Al6RhNi3Nb2 (I4mm), at 10 gigapascals
functional: r2SCAN+rVV10
volume: 12.9 Å³/atom

MoNi6Al (P4/mmm)
functional: r2SCAN+rVV10
volume: 11.2 Å³/atom

ordered Al0.5Ga0.5P0.5As0.25Sb0.25 (Pmm2)
functional: HISS
remark: doubtful
hole mass (harmonic mean over directions): 0.331 m_e

PdRb2F5 (P4/mmm), +2.4% (100) biaxial strain
functional: DFT-PBEsol
computed band gap: 0.00 eV

ZnAg6 (C2/m)
functional: MACE-MPA-0 (machine-learned potential)
volume: 17.6 Å³/atom

CdScCsI6 (P312)
functional: DFT (LDA)
bulk modulus: 14 GPa

CuRuNb2 (Cmmm)
functional: r2SCAN+D3(BJ)
volume: 15.1 Å³/atom

ordered Cs2MgPbAs1.5P0.5 (Fmm2)
functional: hybrid DFT (HSE06)
computed band gap: 0.00 eV

ordered Ba0.5Ca0.5AuSb (P-3m1)
functional: revTPSS
remark: doubtful: it includes the strain energy of another functional's geometry
formation energy: -0.86 eV/atom

F (Fmmm), at 1 GPa
functional: SevenNet-l3i5+D3(BJ) (machine-learned potential)
remark: doubtful: it relaxed to a cell whose proportions differ from the given one's by over 8%; without LO-TO splitting
highest zone-center phonon frequency: 740 cm-1

GaPtZr (P63/mmc)
functional: DFT-PBEsol
remark: without LO-TO splitting
highest zone-center phonon frequency: 258 cm-1

W3TiSi8 (Pmmm)
functional: DFT-PBEsol
elastic Debye temperature: 622.3 K

CaF2 (Pnma)
functional: DFT (r2SCAN)
volume: 12.3 Å³/atom
lab value: CaF2 (Fm-3m): volume 13.59 Å³/atom (diffraction)

GeTe2 (P-3m1), cell parameters taken from PtTe2
functional: WC
lowest optical phonon at the zone centre (negative if imaginary): 137.2 cm⁻¹

Si7C (P-4m2), -0.8% (110) biaxial strain
functional: DFT (r2SCAN)
lattice constant a: 3.645 Å
lattice constant c: 10.34 Å
density: 2.521 g/cm³
mean distance to the nearest neighbour: 2.209 Å
shortest distance from Si to its first shell of neighbours: 2.068 Å
longest distance from Si to its first shell of neighbours: 2.300 Å

ordered CuS0.4Se0.2Te0.4 (R3m)
functional: hybrid DFT (HSE06)
formation energy: -0.05 eV/atom